DFT results

PBEsol gives Cd substituting for In in InAlO2 (P63/mmc) (1 in 8) a unit-cell edge length a of 2.898 Å, a c of 12.89 Å, a doped-site bond distance d_avg, averaged over the 2 nearest neighbours of 2.316 Å and a change in average atomic volume of 0.107 %. PBEsol predicts that In incorporated on the Mg sublattice (In_Mg) (next to 1 Se and 3 Te) in Cd1 Mg3 Se1 Te3 (#25) (1 in 12) has a unit-cell edge length a of 4.497 Å, a length of lattice vector b of 9.047 Å, a c of 6.344 Å, a doped-site bond distance d_avg, averaged over the 4 nearest neighbours of 2.883 Å and a change in average atomic volume of 1.443 %. PBEsol predicts that scandium orthoaluminate (#160) has a unit-cell edge length a of 3.206 Å, a c of 17.46 Å, a density of 3.843 g/cc, a mean NN distance of 1.911 Å and a shortest interatomic distance d_min of 1.853 Å. In experiments on ScAlO3 (perovskite, Pnma), the density is 4.28 g/cm³. rev-vdW-DF2 predicts that ordered SnS0.75Se0.25 (#44) has a unit-cell edge length a of 4.134 Å, a length of lattice vector b of 8.292 Å and a c of 11.60 Å. PBE+D3(BJ) gives Pt1 Se4 Zr1 (#10) a unit-cell edge length a of 5.888 Å, a length of lattice vector b of 3.754 Å, a c of 6.034 Å, a density of 7.507 g/cc, a mean NN distance of 2.584 Å and an average bond length from Zr to its 6 closest atoms of 2.680 Å. PBE gives Ge substituting for Al in wurtzite AlN (P63mc) (under -1.5% of biaxial strain in the (0001) plane, 1 in 18) a unit-cell edge length a of 3.082 Å, a c of 5.122 Å, a doped-site bond distance d_avg, averaged over the 4 nearest neighbours of 2.027 Å and a change in average atomic volume of 1.295 %. PBE gives Al2 Ga1 In2 P5 (#8) a unit-cell edge length a of 13.31 Å, a length of lattice vector b of 4.010 Å and a c of 9.852 Å. PBE predicts that Co incorporated on the Ir sublattice (Co_Ir) in diiridium phosphide (#225) (1 in 16) has a unit-cell edge length a of 5.569 Å, a doped-site bond distance d_avg, averaged over the 4 nearest neighbours of 2.377 Å and a change in average atomic volume of -1.099 %. PBE+D3(BJ) predicts that Au incorporated on the Cu sublattice (Au_Cu) in tolbachite (copper dichloride) (#12) (8.33% Au) has a unit-cell edge length a of 6.930 Å, a length of lattice vector b of 3.329 Å, a c of 6.618 Å, a doped-site bond distance d_avg, averaged over the 4 nearest neighbours of 2.334 Å and a change in average atomic volume of 1.528 %. PBEsol gives β-antimony dioxide (#15) a unit-cell edge length a of 12.07 Å, a length of lattice vector b of 4.870 Å, a c of 5.407 Å, a density of 6.647 g/cc, a mean NN distance of 2.006 Å and a conventional-cell β of 104.7 °. Measurements on SbO2 (C2/c) find a = 12.057, b = 4.835, c = 5.384 Å (single crystal, single-crystal X-ray diffraction, on the paper's own axes). Measurements on SbO2 (phase not stated) find a density of 6.64 g/cm³ (artificial, from specific gravity). LDA predicts that Be5 O6 Zn1 (#8) has a unit-cell edge length a of 10.16 Å, a length of lattice vector b of 2.729 Å and a c of 6.620 Å. r2SCAN predicts that Hf incorporated on the Zr sublattice (Hf_Zr) in C5 Ta4 Zr1 (#166) (1 in 4) has a unit-cell edge length a of 3.187 Å, a c of 39.05 Å, a doped-site bond distance d_avg, averaged over the 6 nearest neighbours of 2.298 Å and a change in average atomic volume of -0.237 %.